{"compound": "Rh4Pd2Be5", "space_group": "Cmmm, No. 65", "method": "DFT (r2SCAN)", "density [g cm⁻³]": 8.88, "energy above the lowest-energy combination of other phases [meV/atom]": 109, "E_coh [eV/atom]": 4.95, "DOS at E_F [per eV per atom]": 0.49}
{"compound": "TaFeOsAl", "space_group": "F-43m, No. 216", "system": "(110) facet, ISPIN = 1", "method": "DFT (r2SCAN)", "surface energy [J/m²]": 3.14}
{"compound": "Y5W2O12", "space_group": "C2/m, No. 12", "method": "r2SCAN+U", "enthalpy of formation [eV/atom]": -3.38}
{"compound": "LaY7O12", "space_group": "C2/c, No. 15", "method": "DFT (r2SCAN)", "enthalpy of formation [eV/atom]": -3.83}
{"compound": "Ca7AgAl17Se32", "space_group": "P1, No. 1", "method": "DFT (r2SCAN)", "volume per atom [Å³/atom]": 25.8}
{"compound": "ThSiO4", "space_group": "P21/c", "system": "(010) surface", "method": "DFT (r2SCAN)", "surface energy [J/m²]": 0.91}
{"compound": "Fe2CoPd3", "space_group": "P4/mmm, No. 123", "method": "DFT (r2SCAN)", "volume per atom [Å³/atom]": 13.5}
{"compound": "Ca4In2Te5", "space_group": "P-3m1, No. 164", "method": "DFT (r2SCAN)", "G [GPa]": 18, "E [GPa]": 44}
{"compound": "Sn9As6OSe2", "space_group": "Cm, No. 8", "method": "DFT (r2SCAN)", "net magnetic moment μ [Bohr magnetons per atom]": 0.00}
{"compound": "CsTi3Pb2Bi3", "space_group": "P-3m1, No. 164", "method": "r2SCAN+rVV10", "volume per atom [Å³/atom]": 30.7}
{"compound": "CuAu-type CuInSe2", "method": "r2SCAN+rVV10", "K_0 [GPa]": 65, "measured": "CuInSe2 (chalcopyrite, I-42d): bulk modulus 48 GPa"}
{"compound": "Sr4Bi2Te", "space_group": "I-42d, No. 122", "system": "(100) facet", "method": "DFT (r2SCAN)", "remark": "perhaps lowered by a distortion", "surface energy [J/m²]": 0.50}
{"compound": "Li10Mg4O9", "space_group": "P42/nmc", "method": "hybrid DFT (HSE06)", "computed bandgap [eV]": 5.63}
{"compound": "Cs2TlAlF6", "space_group": "Fm-3m, No. 225", "system": "(111) facet", "method": "r2SCAN+rVV10", "VBM depth below vacuum (semi-local functional) [eV]": 5.87, "semilocal EA [eV]": -0.12}
{"compound": "Sm4Cd2PdPtO12", "space_group": "P-1", "method": "DFT (r2SCAN)", "remark": "4f moments left out", "net magnetic moment μ [Bohr magnetons per atom]": 0.00}
{"compound": "Lu3Y3MoAs2", "space_group": "P-62m, No. 189", "method": "DFT-PBEsol", "volume per atom [Å³/atom]": 23.6}
{"compound": "RbAgUS3", "space_group": "Cmcm, No. 63", "method": "hybrid DFT (HSE06)", "computed bandgap [eV]": 2.23}
{"compound": "Sr2AgO3", "space_group": "Immm", "method": "DFT (r2SCAN)", "G [GPa]": 51, "E [GPa]": 130}
{"compound": "GeSi3", "space_group": "R-3m", "method": "hybrid DFT (HSE06)", "computed minimum direct band gap [eV]": 0.95, "computed E_gap with SO coupling [eV]": 0.92}
{"compound": "Na7GdBe8GaO4(AsO4)7", "space_group": "C2, No. 5", "method": "DFT (r2SCAN)", "remark": "the magnetic order is undecided", "net magnetic moment μ [Bohr magnetons per atom]": 0.12}
{"compound": "Sc5O2N3", "space_group": "C2/m, No. 12", "method": "DFT (r2SCAN)", "net magnetic moment μ [Bohr magnetons per atom]": 0.00}
{"compound": "Nb5V7O30", "space_group": "Pm", "method": "r2SCAN+rVV10", "density [g cm⁻³]": 4.02, "energy above the lowest-energy combination of other phases [meV/atom]": 53, "E_coh [eV/atom]": 6.31}
{"compound": "Er2RhSi3", "space_group": "Fddd, No. 70", "method": "r2SCAN+rVV10", "enthalpy of formation [eV/atom]": -0.99}
{"compound": "NaBa4Lu3H6O6", "space_group": "P21/c", "system": "site: Lu1", "method": "PBEsol ΔSCF, scaled to measurement", "est. first 4f-to-5d transition energy of Ce(III) in absorption [eV]": 1.45}